First-principles data

[r2SCAN+D4] zinc-blende AlAs (F-43m): V/N = 23 Å³/atom; vs experiment: volume 22.67 Å³/atom (diffraction)
[mBEEF] Mo3S5Te (Cm): electron effective mass m* = 0.81 m₀
[PET-OMat-S+D3(BJ) (machine-learned potential)] chalcopyrite InLiSe2 (I-42d): V/N = 26 Å³/atom
[DFT (PBEsol)] magnesium mercury zinc sulfide Mg2Hg2ZnS5 (R3m): electron effective mass m* = 0.11 m₀
[rVV10] platinum telluride PtTe (R-3m), ε_biax = -0.8% in the (0001) plane: density of states within about 0.2 eV of the Fermi energy = 0.511 states/eV per atom, average Fermi velocity = 7.355 10⁵ m/s, E_strained − E_unstrained = 1.295 meV atom⁻¹, ⟨σ∥⟩ (tension positive) = -1.070 GPa
[HISS+SOC] Mo2TaS2Se4 (P3m1): density of states within about 0.2 eV of the Fermi energy = 0.346 states/eV per atom
[mTASK] Rb2GeCl2Br4 (C2/m): theoretical Eg = 2.2 eV
[DFT (PBEsol)] Sr5Ca3Ru2N8 (P1): formation energy per atom = -0.6 eV atom⁻¹
[SevenNet-0 (machine-learned potential)] Sr4ZnIn intermetallic (P4/mmm), +2.4% strain applied along the [001] axis: softest optical mode frequency at q = 0 (negative if unstable) = 30.79 cm⁻¹
[DFT-LDA] SiGeS4 (P2_1) (remark: doubtful: it includes the strain energy of another functional's geometry): formation energy per atom = -0.6 eV atom⁻¹
[HSE06 hybrid DFT] SnZn2SiN4 (I-4), +2% (001) biaxial strain, out-of-plane dimension fixed: theoretical Eg = 2.5 eV
[r2SCAN meta-GGA] WPd2 (Immm), +1% biaxial strain in the (001) plane: density of states within about 0.2 eV of the Fermi energy = 0.542 states/eV per atom, average Fermi velocity = 5.291 10⁵ m/s, E_strained − E_unstrained = 4.636 meV atom⁻¹, ⟨σ∥⟩ (tension positive) = 4.889 GPa
[vdW-DF2] PtNiCu2 (I4/mmm): formation energy per atom = -0.1 eV atom⁻¹
[r2SCAN meta-GGA] SrAgIn (Imm2), -0.75% biaxial strain in the (001) plane: density of states within about 0.2 eV of the Fermi energy = 0.541 states/eV per atom, E_strained − E_unstrained = 0.724 meV atom⁻¹, ⟨σ∥⟩ (tension positive) = -0.517 GPa
[EAM (force field)] Co3Ag2Cu3 (P3m1): Hill-averaged shear modulus GH = 36.74 GPa, polycrystalline Young's modulus (Hill) = 100.5 GPa, elastic stiffness constant C11 = 177.4 GPa, elastic stiffness constant C12 = 112.7 GPa, elastic stiffness constant C13 = 85.80 GPa, elastic stiffness constant C33 = 219.7 GPa
[r2SCAN meta-GGA] Al6GaP2As5 (R3m): formation energy per atom = -0.6 eV atom⁻¹
[MACE-MPA-0 (machine-learned potential)] WNbRuCu intermetallic (P2/m): softest optical mode frequency at q = 0 (negative if unstable) = 51.64 cm⁻¹
[PBEsol0] beryllium selenide BeSe (P4_2/mnm), -2% strain applied along the [001] axis: theoretical Eg^dir = 5.000 eV, E_strained − E_unstrained = 3.504 meV atom⁻¹, uniaxial stress (tension positive) = -3.053 GPa; vs experiment: unstrained BeSe (zincblende, F-43m): smallest direct gap 5.5 eV (direct gap at zone centre)
[DFT (PBEsol)] In2MgSiO6 (R3): K0 = 158 GPa
[PET-MAD-S 1.6 (machine-learned potential)] WNbCSn (P-3m1): K0 = 162 GPa
[DFT (PBEsol)] hafnium niobium molybdenum carbide HfNb2MoC4 (P2/m): density of states within about 0.2 eV of the Fermi energy = 0.340 states/eV per atom, Hill-averaged shear modulus GH = 212.2 GPa, polycrystalline Young's modulus (Hill) = 518.6 GPa, Poisson's ratio νH in the Hill approximation = 0.222, vL (polycrystal) = 7.882 km s⁻¹, transverse elastic wave velocity in the polycrystal = 4.712 km s⁻¹
[HSE06 hybrid DFT] SrCuBiTe3 (P21/m): theoretical Eg = 1.3 eV
[r2SCAN+D3(BJ)] magnesium zinc lead bromide MgZnPb2Br8 (C2/m), -3% strain applied along the [010] axis: V/N = 30 Å³/atom
[WC] 2H delafossite AlCuO2, ε_biax = -2.4% in the (11-20) plane: E_strained − E_unstrained = 18.53 meV atom⁻¹, ⟨σ∥⟩ (tension positive) = -12.78 GPa